DFT results

According to r²SCAN+rVV10, BeZnSe<sub>2</sub> (P-4m2) has a volume of 19.7 Å³ per atom.

According to r2SCAN, Ti<sub>4</sub>B<sub>2</sub>O<sub>11</sub> (P2/c) has a volume of 10.1 Å³ per atom.

According to r2SCAN, Cs2RbYH5F (I4mm) has a volume of 23.4 Å³ per atom.

According to PBEsol, Au<sub>4</sub>Nb<sub>2</sub>Ta<sub>7</sub>C<sub>6</sub> (P2/m) has a volume of 13.7 Å³ per atom.

At the r2SCAN level, HfPr<sub>2</sub>S<sub>5</sub> (Pnma) shows a volume of 21.7 Å³ per atom.

According to r2SCAN, Zr5Ta4C5N4 (P-3m1) (no spin) has a volume of 11.8 Å³ per atom.

According to r2SCAN, Pt (Fm-3m) has a volume of 15.3 Å³ per atom. As measured, it has a volume of 15.09 Å³/atom (diffraction).

According to r2SCAN, Hg3Ga2S6 (P21) (no spin) has a volume of 23.8 Å³ per atom.

According to r2SCAN, MnNi3Si8 (Pm-3m) has a volume of 13.0 Å³ per atom.

According to r2SCAN, Pb2Al6SnSi6O24 (P-3) has a volume of 13.8 Å³ per atom.

At the r²SCAN+rVV10 level, rhombohedral perovskite RbGeI<sub>3</sub> shows a volume of 41.2 Å³ per atom. As measured, RbGeI3 (Pm-3m) has a volume of 43.07 Å³/atom (diffraction).

At the r2SCAN level, Na<sub>2</sub>Ba<sub>2</sub>O<sub>6</sub> (C2/m) shows a volume of 15.3 Å³ per atom.

According to r2SCAN, YNaCs<sub>2</sub>H<sub>3</sub>F<sub>3</sub> (P4/mmm) has a volume of 19.0 Å³ per atom.

According to rev-vdW-DF2, r-BS (R-3m) has a volume of 13.7 Å³ per atom.

According to r2SCAN, TlNb<sub>2</sub>Ta<sub>13</sub> (P4/nmm) has a volume of 18.6 Å³ per atom.

At the r2SCAN level, Rb2Sc9Te12 (P-31m) shows a volume of 31.3 Å³ per atom.